First-principles data

| Compound | Space group | Case | observed | Method | Remark | Result |
|---|---|---|---|---|---|---|
| tetragonal ordered In₀.₅Ga₀.₅N | P4̄m2 | - | - | DFT (PBEsol) | doubtful: the gap is so narrow that the bands may be inverted | hole effective mass (harmonic mean over directions) 0.108 m_e |
| Na3CrCo2O6 | C2/m | - | - | PBE+U | - | formation energy -1.80 eV/atom |
| trigonal Al₂Ni | P3̄m1 | +1.5% biaxial strain in the (0001) plane, other dimensions held | - | DFT-LDA | doubtful | ⟨v_F⟩ 5.751 10⁵ m/s |
| CsGeI2Br | Pmmm | at 0.5 GPa | - | DFT (PBEsol) | - | theoretical E_g^dir 1.835 eV |
| tetragonal Al₃PtLa | I4mm | - | - | DFT (PBEsol) | - | wavenumber of the lowest-lying optical phonon at the Brillouin zone centre (negative if imaginary) 74.95 cm⁻¹ |
| monoclinic ordered AlP₀.₈₇₅As₀.₁₂₅ | Cm | +2% biaxial strain in the (010) plane | - | PET-OMAD-S (machine-learned potential) | - | ΔE vs. the undeformed cell 7.510 meV/atom; half-trace of the in-plane stress tensor (compression negative) 2.808 GPa |
| trigonal ordered GaTe₀.₃₇₅Se₀.₃₇₅S₀.₂₅ | P3m1 | - | - | MACE-MPA-0+D3(BJ) (machine-learned potential) | - | bulk modulus B 33 GPa |
| tetragonal RuTiBa₂O₆ | P4/mmm | -1.5% biaxial strain in the (001) plane, other dimensions held | - | TPSS | doubtful | net spin moment 0.10 μB/atom |
| ZnCuSn2O6 | Cm | - | - | DFT (PBE) | - | mass density 5.587 g/cm^3; average nearest-neighbor distance ⟨d_NN⟩ 2.000 Å; unit-cell parameter a 11.49 Å; length of lattice vector b 3.266 Å; cell parameter along the c axis 7.951 Å; ∠(a, c) of the conventional cell 112.9 degrees |
| orthorhombic NiNbB₂ | Pnma | - | - | DFT (PBE) | - | formation energy -0.62 eV/atom |
| rhombohedral CaGeCO | R3m | - | - | DFT (PBEsol) | - | volume per atom 16.6 Å³/atom |
| B20 FeSi | - | -2% uniaxial strain along [001] | unstrained FeSi (cubic B20, P213): highest zone-centre phonon = 454 cm⁻¹ (single crystal, 4 K, far-infrared reflectivity) | SevenNet-0 (machine-learned potential) | without LO-TO splitting | highest phonon wavenumber at q = 0 (without LO–TO splitting) 408 cm⁻¹ |
| hexagonal WP | P6̄m2 | - | WP (Pnma): volume = 14.39 Å³/atom (diffraction) | DFT (PBEsol) | - | volume per atom 14.3 Å³/atom |
| cubic TiZnO₃ | Pm3̄m | at 8 GPa | TiZnO3 (R-3) at ambient pressure: density = 5.16 g/cm³ | DFT (PBEsol) | - | unit-cell parameter a 3.751 Å; mass density 5.075 g/cm^3; average nearest-neighbor distance ⟨d_NN⟩ 2.031 Å; ⟨d_NN⟩ (Zn site, 12-fold coordination) 2.652 Å |
| monoclinic Al₂CuAg | Cm | +0.8% uniaxial strain along [001] | - | PET-OMat-S (machine-learned potential) | - | volume per atom 15.3 Å³/atom |
| W2CoNiSi2 | R-3m | - | - | DFT (PBEsol) | - | formation energy 0.12 eV/atom |
| hexagonal Co₃Ti₃Ge₂Si | P6̄ | +2% biaxial strain in the (0001) plane, other dimensions held | - | DFT (PBE) | - | density of states within about 0.2 eV of the Fermi energy 0.859 states/eV per atom; ΔE vs. the undeformed cell 12.45 meV/atom; half-trace of the in-plane stress tensor (compression negative) 6.920 GPa |
| tetragonal HfLaN₂ | P4/mmm | - | - | PET-OMat-S (machine-learned potential) | - | bulk modulus B 175 GPa |
| trigonal MgPbLi₂P₂O₈ | P3̄ | +1.6% uniaxial strain along [11-20] | - | DFT-LDA | doubtful | conduction-band effective mass 0.71 m_e |
| Cd2Zn3O5 | Imm2 | - | - | SevenNet-l3i5 (machine-learned potential) | - | formation energy -1.25 eV/atom |
| rocksalt VC | Fm3̄m | - | volume = 9.14 Å³/atom (diffraction) | DFT-LDA | - | volume per atom 8.5 Å³/atom |
| monoclinic Pt₃PdSi₄ | Pm | - | - | PET-OMat-S (machine-learned potential) | - | bulk modulus B 167 GPa |
| trigonal Zn₃Hg₃SeTe₅ | P3m1 | +1.5% biaxial strain in the (0001) plane | - | HSE06 hybrid DFT | - | theoretical E_g^dir 0.560 eV |
| 33R-SiC | - | - | SiC (P3m1): volume = 10.35 Å³/atom (diffraction) | non-SCC DFTB (tight binding) | - | volume per atom 10.5 Å³/atom |